TiBeGe in Pnma; r²SCAN; magnetic moment per atom 0.00 μB per atom
Sc2Co3Si5 in C2/c; r²SCAN; theoretical density 4.99 g/cm^3; E$_{compound}$ − E$_{competing}$ phases -20 meV/atom; cohesive energy E$_{c}$ 5.24 eV atom⁻¹; DOS at E$_{F}$ 0.28 per eV per atom
KMoCl$_{4}$ in P$\bar{1}$; r2SCAN+rVV10; magnetic moment per atom 0.00 μB per atom
KAg2BS3 in Pmmn, gap: HSE06, wavelength: 589, thickness: 500; r2SCAN+rVV10 with independent particles and HSE06's gap, where absorption reaches 1 per μm; optical absorption edge taken at α = 1 μm⁻¹ 2.48 eV
InAlF4 in C2221; PBE; calculated electronic band gap 4.08 eV
KC$_{4}$N$_{3}$ in R3m; r2SCAN+rVV10; V/N 12.2 Å³/atom
NaBrCl$_{2}$ in C2/m; the learned potential PET-MAD, at its own relaxed structure and not DFT's; MLIP-optimized volume 28.42 Å³/atom; formation energy ΔE$_{f}$ predicted by a machine-learned interatomic potential (MLIP) for its own relaxed structure -1.075 eV atom⁻¹; energy above hull after MLIP-only relaxation 17 meV/atom
Rb$_{2}$MgPdF$_{6}$ in I4/mmm; r2SCAN+rVV10; theoretical density 4.58 g/cm^3; cohesive energy E$_{c}$ 4.15 eV atom⁻¹
NaBa2CuO3 in P4/mmm; r²SCAN; highest Γ-point phonon frequency without LO–TO splitting 624 cm^-1
ErS in Fm$\bar{3}$m; PBEsol; V/N 19.5 Å³/atom; vs measured: volume 20.15 Å³/atom (diffraction)
Pb2MgWO6 in C2; r²SCAN; theoretical density 9.36 g/cm^3; cohesive energy E$_{c}$ 5.33 eV atom⁻¹; vs measured: Pb2MgWO6 (C2221): density 9190 kg/m³
K$_{2}$PtBi$_{2}$ in P2$_{1}$/c; r2SCAN+rVV10; magnetic moment per atom 0.00 μB per atom